First-principles data

With PBEsol, we obtain for a Pt atom occupying a Ni lattice site (site 3 of 3) in orthorhombic Fe4CoNi3 [Cmmm] (8.33% Pt doping) an a-axis length of 5.001 Å, a b-axis length of 6.995 Å, a cell parameter along the c axis of 5.005 Å, a mean dopant-site bond length (CN = 12) of 2.547 Å and a per-atom volume change ΔV/V0 of 1.729 %.
Calculations on a (11-20) film of InGaN2 (about 8 Å thick (on the ordered crystal's own axes), with As for the outermost In) with PBE yield an ionization potential (IP) of 5.1 eV.
Calculations on trigonal K2TiF6 [P-3m1] with r2SCANh yield a calculated bandgap of 6.6 eV.
Calculations on a neutral Si-on-C antisite (next to 3 Ge and 1 Si) in Si2CGe [R3m] (32-atom cell, from the pure elements) with PBE+D3 (remark: doubtful: it includes the strain energy of another functional's geometry) yield a formation enthalpy of -0.2 eV.
With PBE+D3(BJ), we obtain for a sheet of ZrPtSe4 [P2/m] (1 layer) an ionization potential (IP) of 5.0 eV.
Calculations on orthorhombic TaNbCN [Pmm2] with PBE yield a bulk modulus K of 301 GPa.
Calculations on a sheet of WMoTe4 [Pmmn] (2 layers) with HSE06@PBE yield an ionization potential (IP) of 4.8 eV.
With LDA, we obtain for neutral antisite Ru on the Ta sublattice in rhombohedral Ti2TaNbRu4 [R-3m] (32-atom supercell, elemental reference states) (remark: doubtful: it includes the strain energy of another functional's geometry) a formation enthalpy of 1.2 eV.
Calculations on rocksalt GdN (0 0 1) (7.3 Å thick layer) with LDA yield a density of states within about 0.2 eV of the Fermi energy of 0.031 states/eV per atom, an electron spin polarization in an energy window around EF of 36.37 % and a maximum atom-resolved spin moment of 6.802 μ_B.
Calculations on a B atom occupying a C lattice site in zincblende SiC (1 of 16 replaced) with LDA (remark: doubtful) yield a net spin magnetic moment per cell of 0.262 μ_B and a maximum atom-resolved spin moment of 0.046 μ_B.
With PBEsol, we obtain for a two-dimensional structure of Bi4Sb2Te7S2 a heat of formation of -0.2 eV atom⁻¹.
Calculations on a two-dimensional structure of trigonal InGaSe2 [P3m1] (4-layer slab) with r2SCAN+D3(BJ) yield an electron effective mass m* of 0.16 mₑ.
With PBEsol, we obtain for neutral antisite W on the Ta sublattice in D03 TaW3 (32-site supercell, μ_Ta at the Ta-rich limit) a formation enthalpy of 0.4 eV.
Calculations on a (11-20) slab of GaAlSbBi (around 9 Å in thickness, indices relative to the ordered structure's axes, outermost Bi exchanged for As) with r2SCAN yield an ionization potential (IP) of 4.9 eV.
With PBE, we obtain for a neutral Se vacancy in Cd4S3Se [P3m1] (32-atom cell, from the pure elements) (remark: doubtful: it includes the strain energy of another functional's geometry) a formation enthalpy of 2.3 eV.
Calculations on MnCoPd6 [P4/mmm] with PBEsol yield a net magnetization of 0.9 Bohr magnetons per atom.
With HSE06, we obtain for In4AlP5 [Cm] a calculated largest eigenvalue gap in the neighborhood of the Fermi level of 1.903 eV and a calculated HOMO-LUMO gap of 1.903 eV. When Al0.2In0.8P (P63mc) is measured, the band gap is 1.8 eV (nanostructure, 300 K, broad cathodoluminescence peak assigned to the shell).
With r2SCAN, we obtain for cubic Co (1 1 1) [Fm-3m] (8.1 Å thick layer) an E_surf of 2.4 J/m². When Co (Fm-3m) is measured, the mean surface energy is 2.282 J/m² (high temperature, near melting point).
With r2SCAN, we obtain for tetragonal Ti2AuCu [P4mm] a calculated bandgap of 0.0 eV.
With PBEsol, we obtain for a Mg atom occupying a Ti lattice site (site 1 of 2) in monoclinic HfTiSi3Ge [Cm] (1 of 4 replaced) an energy of substitution of 2.6 eV.
Calculations on tetragonal MnFeNi [I4mm] with MACE-MPA-0 (machine-learned potential) yield a volume per atom of 11 Å3/atom.
Calculations on a neutral Te vacancy in HgCdSeTe [R3m] (28-atom cell, from the pure elements) with PET-OMAD-S (machine-learned potential) yield a formation enthalpy of 1.3 eV.
Calculations on hexagonal GaP (10-10) (13.2 Å thick layer) with PBEsol yield an ionization potential (IP) of 5.3 eV. In experiments on GaP (F-43m), the ionisation energy is 5.86 eV.
Calculations on Ag2S [Cmcm] with PET-MAD-S 1.6 (machine-learned potential) yield a volume per atom of 20 Å3/atom. As measured, Ag2S (P21/c) has a volume of 18.93 Å³/atom (diffraction).
Calculations on a two-dimensional structure of 1T-PtSe2 (2-layer slab) with LDA yield an ionization potential (IP) of 5.1 eV.
Calculations on cubic Li3As (1 1 1) [Pm-3m] (11.4 Å thick layer) with PBE yield a calculated bandgap of 0.0 eV.
With PBE, we obtain for a Ba atom occupying a Cs lattice site in vacancy-ordered double perovskite Cs2TeCl6 (1 of 8 replaced) an a-axis length of 10.66 Å, a mean dopant-site bond length (CN = 12) of 3.542 Å and a per-atom volume change ΔV/V0 of -4.020 %.
With PBEsol, we obtain for a Hf atom occupying a Nb lattice site in cubic K2NbSbO6 [Fm-3m] (1 of 4 replaced) (remark: doubtful: it includes the strain energy of another functional's geometry) an energy of substitution of 0.0 eV.
Calculations on monoclinic Al2PSb [Pm] with PBE yield a volume per atom of 25 Å3/atom.
Calculations on mitrofanovite Pt3Te4 [R-3m] with PBEsol yield a density of states within about 0.4 eV of the Fermi energy of 0.349 states/eV per atom.
Calculations on a two-dimensional structure of triclinic BiInI2Br4 [P1] (3-layer slab) with PBE0@PBE yield a calculated bandgap of 3.6 eV.
Calculations on a sheet of GeI2 with HSE06 yield an ionization potential (IP) of 6.2 eV.